Calculated properties

| formula | symmetry | system | experiment | functional | remark | formation energy [eV/atom] |
|---|---|---|---|---|---|---|
| FeCoPt2Pd2Ni2 | Pmmm | superlattice with 1/1 periodicity | - | MACE-MPA-0 (machine-learned potential) | - | -0.08 |
| Zn4TeSSe2 | P3m1 | 3 + 3 superlattice | - | r²SCAN+D3(BJ) | doubtful: it includes the strain energy of another functional's geometry | -0.77 |
| TaNbSi2C4 | P3m1 | 1 + 1 superlattice | - | revTPSS | doubtful: it includes the strain energy of another functional's geometry | 0.05 |
| PdNiGeSi | Pm | - | - | DFT (LDA) | doubtful: it includes the strain energy of another functional's geometry | -0.49 |
| FeSeS | P21212 | superlattice with 2/2 periodicity | - | DFT (PBEsol) | - | -0.55 |
| Hf2TiCrN4 | P-3m1 | superlattice with 2/2 periodicity | - | PET-OMat-S (machine-learned potential) | - | -1.21 |
| Zr2Ta2C2PN | P4/mmm | 1 + 1 superlattice | - | DFT (PBEsol) | - | -0.83 |
| ordered InAl0.5Ga0.5AsBi | Pmm2 | superlattice with 2/2 periodicity | - | PET-MAD-S 1.6 (machine-learned potential) | - | -0.19 |
| copper zinc tin sulphide | I-4 | - | formation enthalpy = -467.6 kJ/mol | DFT (PBEsol) | - | -0.49 |
| TaNbP2 | Imm2 | - | - | DFT (r2SCAN) | doubtful: it includes the strain energy of another functional's geometry | -1.07 |
| TiSeTe | P3m1 | - | - | DFT (PBE) | doubtful: it includes the strain energy of another functional's geometry | -0.90 |
| ordered ScTa0.5Nb0.5O4 | Cmmm | superlattice with 2/2 periodicity | - | RPBE | doubtful: it includes the strain energy of another functional's geometry | -2.93 |
| dibismuth tritelluride | - | isolated sheet | - | PBE+D3(BJ) | - | -0.13 |
| ZrRu3C | Pm-3m | - | - | DFT (PBE) | - | -0.36 |
| BaGa4 | I4/mmm | - | - | PET-OMAD-S (machine-learned potential) | - | -0.46 |
| TiCoPtAl | Pmmm | - | - | DFT (r2SCAN) | - | -0.68 |
| VS2 | - | sheet | - | SevenNet-0 (machine-learned potential) | doubtful: it includes the strain energy of another functional's geometry | -0.84 |
| ordered In0.5Ga0.5S | Pmn21 | - | - | DFT (PBE) | doubtful: it includes the strain energy of another functional's geometry | -0.50 |
| ZnSnSe2 | Pm | - | - | SevenNet-l3i5 (machine-learned potential) | - | -0.47 |
| PtPdTe2Se2 | P2/m | superlattice with 1/1 periodicity | - | AM05 | - | -0.27 |
| Sr2Ca2As2O | Cmm2 | superlattice with 2/2 periodicity | - | MACE-MPA-0+D3(BJ) (machine-learned potential) | - | -1.76 |
| NbGa3 | I4/mmm | - | - | DFT (PBEsol) | doubtful: it includes the strain energy of another functional's geometry | -0.37 |
| ordered In0.5Al0.25Ga0.25Sb0.5As0.5 | Pc | superlattice with 2/2 periodicity | - | DFT (PBE) | doubtful: it includes the strain energy of another functional's geometry | -0.21 |
| Pb2HfTiN4 | Cm | 1 + 1 superlattice | - | PET-OMat-S (machine-learned potential) | - | -0.70 |